Task: estimate the r2SCAN meta-GGA result for Tl5Se2Br (I4/mcm).
Answer: atomic volume 31.3 Å^3/atom

Task: estimate the r2SCAN meta-GGA result for NaLi2N3 (Pmmm).
Answer: magnetic moment per atom 0.00 μB per atom

Q: What does r2SCAN meta-GGA give for NaTlZn2S4 (R-3m)?
A: The density is 4.80 g/cm3, the energy relative to competing phases is 42 meV per atom and the E_coh is 3.04 eV per atom.

Task: estimate the r2SCAN meta-GGA result for Li2Cu3MgO6 (P-1).
Answer: maximum magnetic moment on an individual atom 0.57 μ_B, magnetisation μ0M 0.00 T and lowest energy among non-FM spin configurations, referenced to FM -8 meV per magnetic atom

Q: What does r2SCAN meta-GGA give for Nb2FeB2 (P4/mbm)?
A: The ΔHf is -0.66 eV per atom.

Task: estimate the r2SCAN+U result for NiZrCl6 (R-3).
Answer: atomic volume 23.2 Å^3/atom

Task: estimate the G0W0 from r2SCAN, before the exciton result for KLi2P (Fm-3m).
Answer: calculated Eg (G0W0, no excitonic correction) 3.47 eV

Task: estimate the r2SCAN meta-GGA result for Ni2ZnB (C2/m) (spin-restricted).
Answer: atomic volume 9.9 Å^3/atom

Q: What does r2SCAN meta-GGA give for V4O7(OH) (Pm)?
A: The maximum magnetic moment on an individual atom is 1.12 μ_B, the magnetisation μ0M is 0.48 T and the lowest energy among non-FM spin configurations, referenced to FM is 66 meV per magnetic atom.

Task: estimate the HSE06 hybrid DFT result for PbPtF4 (I4/mcm).
Answer: magnetic moment per atom 0.00 μB per atom

Task: estimate the r2SCAN meta-GGA result for LiAgCoF6 (Pc).
Answer: energy relative to competing phases 28 meV per atom

Task: estimate the DFT (PBEsol) result for ThIn (I41/amd).
Answer: atomic volume 27.6 Å^3/atom
Experiment gives ThIn (Pbcm) a volume of 29.22 Å³/atom (diffraction).

Task: estimate the r2SCAN+rVV10 result for MgMnS3 (Fddd).
Answer: maximum magnetic moment on an individual atom 2.95 μ_B, magnetisation μ0M 0.00 T and lowest energy among non-FM spin configurations, referenced to FM -18.3 meV per magnetic atom

Task: estimate the r2SCAN meta-GGA result for Ca4Ni3C5 (C2/m).
Answer: ΔHf -0.26 eV per atom

Task: estimate the r2SCAN meta-GGA result for LiAg3SeS (P-6m2).
Answer: magnetic moment per atom 0.00 μB per atom

Q: What does DFT (PBE) give for tau-MnAl (P4/mmm)?
A: The atomic volume is 13.2 Å^3/atom.